DFT results

| Compound | Space group | Case | experiment | Method | Remark | Result |
|---|---|---|---|---|---|---|
| Ag5Cu3 | R-3m | Mg_{Ag} (site 2 of 3), 1-in-20 replacement | - | r2SCAN | - | density of states within about 0.4 eV of the Fermi level 0.268 states/eV per atom |
| Ca2MnI6 | R-3 | isolated sheet, 2 layers thick | - | r2SCAN+rVV10 | - | ionization energy 6.45 eV |
| KTlCl2 | Fm-3m | (110) surface, 5.3 Å film | - | TASK | - | ionization energy 6.04 eV |
| Ta2MnFe7Cd2 | Pm | - | - | PBEsol | - | mean distance from Fe to its 6 nearest neighbours 2.386 Å; mean distance from Mn to its 6 nearest neighbours 2.384 Å |
| Zr3Zn4Se | I4/mcm | In_{Zn}, 1-in-16 replacement | - | r2SCAN+SOC | doubtful: it includes the strain energy of another functional's geometry | substitution energy 0.33 eV |
| Sc5IrPt4 | P4/mmm | (101) surface, 12.8 Å film | - | PBEsol | - | work function 3.73 eV |
| ordered ZrIn0.5Al0.5 | P4/mmm | Cd_{Al}, 1-in-8 replacement | - | PET-MAD-S 1.6 (machine-learned potential) | - | substitution energy 0.93 eV |
| LaCu2Zn2 | I4/mmm | Zn_{La}⁰, relative to the pure elements, supercell of 25 atoms | - | r2SCAN+D3(BJ) | - | defect formation energy 2.71 eV |
| ordered In0.8Al0.2As0.6Sb0.4 | P1 | Hf_{In} (site 2 of 4), 1-in-12 replacement | - | LDA | doubtful: the moment doesn't fit the electron count, so bands are partly filled on this k-mesh | net spin moment of the cell 0.551 μB; largest spin moment on one atom 0.294 μB |
| θ-Al2Cu (101) surface | - | film 9.4 angstroms in thickness | - | LDA | doubtful: it includes the strain energy of another functional's geometry | surface energy 1.37 J/m2 |
| LaWO4 | C2/c | - | - | PET-OMAD-S (machine-learned potential) | - | bulk modulus 120 GPa |
| HfCo2Ga | P63/mmc | neutral Ga vacancy, 32-atom cell | - | r2SCAN | - | mean outward shift of the defect site's first shell of neighbours -0.168 Å; largest shift of a host atom 0.195 Å |
| Pt7Cu | Fm-3m | Pd_{Pt} (next to 12 Pt), 1-in-28 replacement | - | r2SCAN+rVV10 | - | substitution energy 0.01 eV |
| triclinic CuWO4 | P-1 | - | ordered moment 0.67 μB (for Cu) | PBEsol+U | not the ground state; doubtful: the run may have ended in a false, metastable or unconverged electronic or spin state | largest spin moment on one atom 0.000 μB |
| Ti2VFe (110) surface | P4/mmm | film 4.1 angstroms in thickness | - | HSE06 | doubtful: it includes the strain energy of another functional's geometry | surface energy 2.36 J/m2 |
| double perovskite Cs2NaSbCl6 | Fm-3m | - | a = 10.77 Å (cubic, powder X-ray diffraction) | r2SCAN | - | lattice constant a 10.78 Å |
| ThAsS | P4/nmm | (101) surface, 7.2 Å film | - | PBEsol | - | density of states within about 0.2 eV of the Fermi level 0.614 states/eV per atom |
| In2BiSb3 | P-6m2 | - | - | PBEsol | - | volume 27.6 Å³/atom |
| Cs3ClBr2 (10-10) surface | P-3m1 | film 17.4 angstroms in thickness | - | HSE06 | - | theoretical smallest direct gap 4.585 eV |
| IrNiSi | P4/nmm | Si_{Ni}⁰, relative to the pure elements, supercell of 24 atoms | - | r2SCAN | - | defect formation energy 0.09 eV |
| La3MnRu5Sb6 | Cmm2 | close pair | - | r2SCAN+rVV10 | doubtful: it includes the strain energy of another functional's geometry | interaction energy of the pair (negative for attraction) 0.084 eV |
| Sc3Cu2AgSe6 | P-31m | - | - | MACE-MPA-0 (machine-learned potential) | doubtful: the cell and its end members may not have kept one structure | energy of mixing from ScCuSe2 and ScAgSe2 in the P-3m1 structure 15.02 meV/atom |
| Zr6CO | R32 | V_{Zr}⁰ (next to 2 C), periodic cell with 32 atoms | - | r2SCAN | - | mean outward shift of the defect site's first shell of neighbours 0.132 Å; largest shift of a host atom 0.190 Å |
| AuCoS2 (010) surface | P2/c | film 13.2 angstroms in thickness | - | r2SCAN | - | surface energy 0.71 J/m2 |
| ordered Al0.5Ga0.5PS3Se | P1 | - | - | PBEsol | - | volume 22.8 Å³/atom |
| MgIrGe (100) surface | P4/nmm | film 6.1 angstroms in thickness | - | PBEsol | - | surface energy 1.41 J/m2 |
| ScAgZn2 (110) surface | F-43m | film 9.0 angstroms in thickness | - | r2SCAN+SOC | - | density of states within about 0.2 eV of the Fermi level 0.464 states/eV per atom |
| Zn2SiO4 | R-3 | - | band gap 5.4 eV (willemite) | AM05+U | - | theoretical band gap 3.30 eV |
| Ru2CoAl3 | P4/nmm | - | - | HISS | - | density of states within about 0.4 eV of the Fermi level 0.325 states/eV per atom |
| ordered Hf0.5Ti0.5NbO4 | Imm2 | - | - | r2SCAN | - | volume 11.7 Å³/atom |
| CrMo2CN2 | P-6m2 | - | - | mBEEF | - | density of states within about 0.2 eV of the Fermi level 0.581 states/eV per atom |
| AuAg3In | R3m | Zn_{In}, 1-in-7 replacement | - | r2SCAN+rVV10 | - | density of states within about 0.4 eV of the Fermi level 0.298 states/eV per atom |